First-principles data

Crystal & Symmetry & System & Functional & Result & lab value \\
\hline
Al3B2NAs4 & #160 & - & r2SCAN+SOC & density of states within about 0.2 eV of the Fermi energy 0.033 states/eV per atom & - \\
WRh2 & #63 & - & GGA-PBEsol & density of states within about 0.2 eV of the Fermi energy 0.823 states/eV per atom; G_VRH 156.6 GPa; modulus of elasticity (Hill average) 403.6 GPa; free-carrier plasma energy averaged over all directions 4.701 eV; ρ × λ (directional average) 9.310 10⁻¹⁶ Ω m²; Poisson's ratio from the Hill-averaged bulk and shear moduli 0.289 & - \\
RhPt3Zn4 & P4/mmm & +3% shear strain between [100] and [001] & GAM & density of states within about 0.2 eV of the Fermi energy 0.223 states/eV per atom; ΔE vs. the undeformed cell 4.965 meV per atom; τ_shear 3.635 GPa & - \\
MgPtPdSi & #47 & on the lattice of MgPtPdGe & SCAN & density of states within about 0.2 eV of the Fermi energy 0.434 states/eV per atom; average Fermi velocity 6.514 10⁵ m/s & - \\
SrAu3Ag2 & #191 & - & AM05 & density of states within about 0.2 eV of the Fermi energy 0.375 states/eV per atom & - \\
NiTe5 & Cmmm & at 1.5 GPa & r²SCAN & density of states within about 0.2 eV of the Fermi energy 0.427 states/eV per atom & - \\
CuIn & #194 & +3% uniaxial strain along [1-100] & HSE & density of states within about 0.2 eV of the Fermi energy 0.360 states/eV per atom; average Fermi velocity 12.39 10⁵ m/s & - \\
Ti2AgAl3 & R-3m & - & PBEsol+SOC & density of states within about 0.2 eV of the Fermi energy 0.929 states/eV per atom; largest local magnetic moment (spin contribution) 0.307 Bohr magnetons; largest orbital moment magnitude on any atom 0.003 Bohr magnetons & - \\
In5N4P & #160 & - & GGA-PBEsol & density of states within about 0.2 eV of the Fermi energy 0.062 states/eV per atom; G_VRH 39.24 GPa; modulus of elasticity (Hill average) 105.5 GPa; elastic stiffness coefficient c11 176.0 GPa; elastic stiffness coefficient c12 85.50 GPa; elastic stiffness coefficient c13 71.65 GPa & - \\
SrAg4In & #216 & - & HISS+SOC & density of states within about 0.2 eV of the Fermi energy 0.395 states/eV per atom & - \\
PbSi4C & #44 & -3.6% uniaxial strain along [010], other dimensions held & LDA & density of states within about 0.2 eV of the Fermi energy 0.275 states/eV per atom; uniaxial normal stress (compression negative) -6.608 GPa & - \\
Al4BNAs4 & #160 & on the lattice of Al4BNP4 & PBEsol+D3(BJ) & density of states within about 0.2 eV of the Fermi energy 0.058 states/eV per atom & - \\
bcc Ta & - & +6.75% shear strain between [110] and [001] & LAK & density of states within about 0.2 eV of the Fermi energy 1.329 states/eV per atom; average Fermi velocity 5.542 10⁵ m/s; free-carrier plasma energy averaged over all directions 8.108 eV; ρ × λ (directional average) 4.711 10⁻¹⁶ Ω m²; ΔE vs. the undeformed cell 22.70 meV per atom; τ_shear 5.159 GPa & unstrained Ta (Im-3m): plasma energy 7.2 eV (295 K, Drude fit) \\
Ni5Au & #123 & - & r²SCAN & density of states within about 0.2 eV of the Fermi energy 1.188 states/eV per atom; spin polarization near EF -75.54 %; largest local magnetic moment (spin contribution) 0.794 Bohr magnetons & - \\
Hf3VN4 & P-6m2 & - & r2SCAN+SOC & density of states within about 0.2 eV of the Fermi energy 0.490 states/eV per atom & - \\
W2Cu3Zn & P4/mmm & - & GGA-PBEsol & density of states within about 0.2 eV of the Fermi energy 0.571 states/eV per atom; free-carrier plasma energy averaged over all directions 6.125 eV; intraband plasma energy for polarisation parallel to the basal plane 6.944 eV; ωp ∥ c 4.012 eV; resistivity–mean free path product in the basal plane 7.017 10⁻¹⁶ Ω m² & - \\